Computed values

Calculations on Hf3W2C2N3 (R3m, #160) with r2SCAN yield a N(E) within ~0.2 eV of EF of 0.386 states/eV per atom.
With r2SCAN-L, we obtain for BaRh3Pb2 (P6/mmm, #191) a N(E) within ~0.2 eV of EF of 0.448 states/eV per atom.
With HSE06, we obtain for HfTiPd2Ge4 (P4mm, #99) a volume per atom of 16.3 Å³ per atom.
Calculations on PuIr3B2 (P6/mmm) (+2.4% biaxial strain in the (0001) plane, other dimensions held) with PBEsol yield a nearest-neighbor distance averaged over all atoms of 2.317 angstrom, a minimum first-shell distance around B of 2.202 angstrom and a longest B–X distance (X = first-shell neighbor) of 2.202 angstrom.
With MACE-MPA-0 (machine-learned potential), we obtain for Sc3Ru2Pt (P4/mmm) a Hill-averaged shear modulus GH of 66.82 GPa, a polycrystalline Young's modulus (Hill) of 174.2 GPa, an elastic stiffness c11 of 260.9 GPa, an elastic stiffness c12 of 90.07 GPa, an elastic stiffness c13 of 90.33 GPa and an elastic stiffness c33 of 266.6 GPa.
With r2SCAN, we obtain for B6PBi3Sb2 (P3m1, #156) (uniaxially strained by +1.6% along [1-100]) a strain energy per atom of 2.510 meV/atom and a σ (uniaxial, tension positive) of 2.837 GPa.
Calculations on In6GaN7 (R3, #146) with SevenNet-l3i5+D3(BJ) (machine-learned potential) (remark: without LO-TO splitting) yield a highest phonon wavenumber at q = 0 (without LO–TO splitting) of 577 cm^-1.
With TM, we obtain for UCuGa (P63/mmc) a heat of formation of -0.12 eV atom⁻¹.
Calculations on CuHg2AlTe4 (Pmn21, #31) (uniaxially strained by -3% along [100]) with PBEsol yield a volume per atom of 30.0 Å³ per atom.
Calculations on Pt3Se2 (R32, #155) with SevenNet-l3i5 (machine-learned potential) yield a lowest zone-center optical phonon frequency (negative if imaginary) of 58.95 cm^-1.
Calculations on W2Co2NiRh (C2) (-1.6% biaxial strain in the (001) plane) with SG4 yield a N(E) within ~0.2 eV of EF of 1.047 states/eV per atom.
Calculations on CTe2 (P42/mnm, #136) (P = 3 GPa) with r2SCAN+rVV10 yield an a of 5.411 angstrom, a lattice constant c of 5.825 angstrom, a crystal density of 5.204 g/cm³, a nearest-neighbor distance averaged over all atoms of 1.896 angstrom and an average Te-site bond length (first coordination sphere) of 1.896 angstrom.
Calculations on PtPd3 (Cmmm, #65) with PET-OMat-S (machine-learned potential) yield a bulk modulus K of 185 GPa.
Calculations on La3CdO (Pm-3m, #221) with MACE-MPA-0 (machine-learned potential) (remark: without LO-TO splitting) yield a highest phonon wavenumber at q = 0 (without LO–TO splitting) of 214 cm^-1.
Calculations on C6H16O14 (P-1, #2) with G0W0+BSE yield a binding energy Eb of the lowest-energy direct exciton of 1.197 eV and a RI at 589 nm (incl. excitons) of 1.602.
With HSE06, we obtain for VTe (Cmcm, #63) (-2% (001) biaxial strain) a largest on-site spin moment of 2.472 Bohr magnetons.
Calculations on BaRuO3 (P63mc, #186) (+3% (10-10) biaxial strain, out-of-plane dimension fixed) with r2SCAN yield a nearest-neighbor distance averaged over all atoms of 2.149 angstrom, a minimum first-shell distance around O of 1.998 angstrom and a longest O–X distance (X = first-shell neighbor) of 2.028 angstrom.
With PBEsol, we obtain for Cs4Mg2Cd2Sb3P (Fmm2, #42) (P = 1.5 GPa) a volume per atom of 31.6 Å³ per atom.
Calculations on Zr3Ta3Ir2 (Pmm2, #25) with r2SCAN+SOC yield a N(E) within ~0.2 eV of EF of 0.722 states/eV per atom.
With HSEsol, we obtain for TaW3Se8 (P-6m2, #187) a calculated Eg of 0.00 eV.
With mBEEF, we obtain for Ba4SbTe2I (I4/mmm, #139) a conduction-band effective mass of 0.40 m0.
Calculations on CsCl-type CaTe (P = 1 GPa) with SevenNet-l3i5 (machine-learned potential) yield a volume per atom of 29.6 Å³ per atom. As measured, CaTe (Fm-3m) at ambient pressure has a volume of 31.93 Å³/atom (diffraction).
Calculations on GaSbSeTe2 (C2, #5) with PBEsol yield a crystal density of 6.099 g/cm³, a nearest-neighbor distance averaged over all atoms of 2.672 angstrom, an a of 11.21 angstrom, a b lattice parameter of 6.996 angstrom, a lattice constant c of 7.300 angstrom and a β (conventional cell) of 90.01 °.
Calculations on Co2NiIn2 (R3m, #160) with PBEsol yield a N(E) within ~0.2 eV of EF of 1.175 states/eV per atom, a spin polarization around the Fermi energy of -63.75 % and a largest on-site spin moment of 1.509 Bohr magnetons.